TaNbO₂Br₄I₂ (space group Cm)
functional: HSE06+D3(BJ)
calculated E_gap: 1.77 eV

CuPd₂In₃ (space group P-3m1)
functional: HSE06
remark: without LO-TO splitting
highest optical phonon frequency at Γ: 150 cm^-1

Be₄Te₃Se (space group Amm2), (010) plane strained biaxially by +1%
functional: SCAN+rVV10
V/N: 22.2 Å3/atom

Au (space group Fm-3m), -1.5% biaxial strain in the (111) plane
functional: PBEsol
room-temperature resistivity: 2.3 μΩ-cm
measured: unstrained Au (Fm-3m): resistivity 2.4 μΩ cm (300 K)

BaMg2AgIn (space group I4mm)
functional: SOGGA
formation energy per atom: -0.22 eV per atom

CuSnBi (space group F-43m), 4.5 GPa
functional: PBEsol+D3(BJ)
remark: without LO-TO splitting
highest optical phonon frequency at Γ: 142 cm^-1

PdSe₂ (space group P2₁/c), (001) plane strained biaxially by -2%
functional: TASK
calculated minimum direct band gap: 0.720 eV

Tl2At3 (space group I41/amd)
functional: PBEsol
remark: doubtful: the k-mesh, or the interpolation on it, may be too coarse
density of states within about 0.2 eV of the Fermi energy: 0.126 states/eV per atom

SrAg₂Ga (space group R-3m)
functional: SevenNet-0 (machine-learned potential)
V/N: 25.0 Å3/atom

Cu₂ZnGeS₃Te (space group Cm)
functional: HSE06
remark: doubtful: it includes the strain energy of another functional's geometry
formation energy per atom: -0.46 eV per atom

MnFe₃Co₂Ni₂ (space group C222)
functional: PBEsol
remark: doubtful
magnetic moment: 0.88 μ_B/atom

CsRbGeBr₄ (space group I4mm), (110) in-plane biaxial strain of +2%, no out-of-plane cell relaxation
functional: evGW0@r2SCAN
calculated minimum direct band gap: 2.585 eV

PdTeSe (space group P21/c), +0.8% uniaxial strain along [010]
functional: r2SCAN+rVV10
remark: without LO-TO splitting
highest optical phonon frequency at Γ: 224 cm^-1

TiRhPdCu (space group Pmmm)
functional: HSE06
calculated E_gap: 0.00 eV

cubic TiAl₃, (001) plane strained biaxially by +0.5%
functional: HSE03
density of states within about 0.2 eV of the Fermi energy: 0.523 states/eV per atom
Fermi velocity averaged over the Fermi surface: 5.572 10⁵ m/s
E_strained − E_unstrained: 0.476 meV per atom
average in-plane normal stress (+ tensile, − compressive): 1.062 GPa

Ta₂Ti₃Ge (space group R-3m)
functional: r2SCAN
density of states within about 0.2 eV of the Fermi energy: 1.225 states/eV per atom
direction-averaged ωp: 2.898 eV
Drude plasma frequency for light polarized in the basal plane: 2.919 eV
free-carrier plasma energy in the c direction: 2.854 eV
directionally averaged resistivity–mean free path product: 14.54 10⁻¹⁶ Ω m²
(ρλ)_ab: 14.66 10⁻¹⁶ Ω m²

AlNb2W3 (space group P4/mmm)
functional: PET-MAD-S 1.6 (machine-learned potential)
formation energy per atom: 0.04 eV per atom

HfPdCu (space group I4mm)
functional: LDA
density of states within about 0.2 eV of the Fermi energy: 0.405 states/eV per atom
Fermi velocity averaged over the Fermi surface: 4.922 10⁵ m/s

LiTiPdIn (space group F-43m)
functional: DD-RSH-CAM
calculated E_gap: 0.59 eV

B₇NP₆ (space group I-4m2), uniaxial strain ∥ [001]: -1.2%
functional: PBEsol
V/N: 10.6 Å3/atom

NiAuIn4 (space group P4/mmm)
functional: PET-OMat-S (machine-learned potential)
bulk modulus B0: 60 GPa

Hf₃W₃Ge₂Si (space group P-62m)
functional: PBEsol
density of states within about 0.2 eV of the Fermi energy: 0.936 states/eV per atom
G_VRH: 94.48 GPa
VRH Young's modulus: 244.9 GPa
single-crystal elastic constant C11: 319.5 GPa
single-crystal elastic constant C12: 143.6 GPa
single-crystal elastic constant C13: 152.5 GPa

Cs₂SiH₆ (space group Fm-3m)
functional: PBEsol
minimum optical phonon frequency ω_min at the Γ point (imaginary modes negative): 69.89 cm^-1
direction-averaged optical dielectric constant: 3.351
polarization-averaged long-wavelength refractive index: 1.831
birefringence Δn (ne − no): 0.000

ScAgZnAl (space group F-43m), on the lattice of ScCuZnAl
functional: LDA
density of states within about 0.2 eV of the Fermi energy: 0.276 states/eV per atom
Fermi velocity averaged over the Fermi surface: 8.192 10⁵ m/s

Zn₄SSe₂Te (space group I-42m), uniaxial strain ∥ [001]: -2%
functional: r2SCAN+rVV10+SOC
V/N: 22.8 Å3/atom

LiLa₂FeO₆ (space group R-3)
functional: PBEsol
remark: not the ground state
magnetic moment: 0.30 μ_B/atom

Sc₂RuAg₂ (space group I4/mmm)
functional: PBEsol
V/N: 17.2 Å3/atom

PdPt₂Sb₂ (space group R-3m)
functional: PBEsol+DMFT
maximum dynamically screened moment of a d shell in the paramagnetic state: 0.000 μB
largest equal-time local magnetic moment of any d shell: 0.709 μB
m*/m_band: 1.007

BaPdZn₂Si (space group I4mm), sheared by +1.5% between the [110] and [001] axes
functional: PBEsol
density of states within about 0.2 eV of the Fermi energy: 0.462 states/eV per atom
E_strained − E_unstrained: 0.487 meV per atom
tangential stress: 0.539 GPa

LiBeP (space group P6₃/mmc)
functional: MACE-MPA-0 (machine-learned potential)
V/N: 11.4 Å3/atom
measured: LiBeP (P4/nmm): volume 13.15 Å³/atom (diffraction)

BaRh₂GeAs (space group I4mm), (001) plane strained biaxially by +3%
functional: r2SCAN
εzz (z normal to the (001) plane): -3.520 %

NaLaTi₂O₆ (space group R3)
functional: PBEsol
formation energy per atom: -3.11 eV per atom